formula & symmetry & system & functional & remark & result & lab value \\
\hline
intermetallic Li$_2$MgZn & Fm-3m, #225 & - & DFT-HSE06 & without LO-TO splitting & highest-frequency Γ mode without LO–TO splitting 345 cm^-1 & - \\
Cu$_6$In$_2$N (copper indium nitride) & Fm-3m, #225 & in the unit cell of Ni$_6$In$_2$N & DFT-PBEsol & - & computed electronic band gap 0.00 eV & - \\
Sr$_4$Zr$_3$PbO$_{12}$ (strontium zirconium lead oxide) & P-1, #2 & - & DFT-PBEsol & doubtful & m$_h$* (harmonic average over directions) 2.972 mₑ & - \\
intermetallic MgRuPd$_2$ & P4/mmm, #123 & - & DFT-HSE06 & without LO-TO splitting & highest-frequency Γ mode without LO–TO splitting 295 cm^-1 & - \\
GeSi$_9$ & R3m, #160 & - & DFT (LDA) & doubtful: it includes the strain energy of another functional's geometry & formation energy from the elements 0.01 eV per atom & - \\
Y$_2$ScCu$_3$O$_6$ (yttrium scandium copper oxide) & C2/m, #12 & - & DFT-PBEsol & doubtful: it relaxed to a cell whose proportions differ from the given one's by over 8% & mean high-frequency relative permittivity 5.395; n$_{avg}$ (long-wavelength limit, mean over directions) 2.323 & - \\
NiInAs (nickel indium arsenide) & P4/nmm, #129 & - & DFT (LDA) & - & N(E) within ~0.2 eV of E$_F$ 0.417 states/eV per atom & - \\
alpha-PbO2-type SnO2 & Pbcn & +2.4% biaxial strain in the (001) plane, other dimensions held & DFT (LDA) & - & computed electronic band gap 0.95 eV & SnO2 (Pbcn): band gap 3.74 eV (film, optical transmission) \\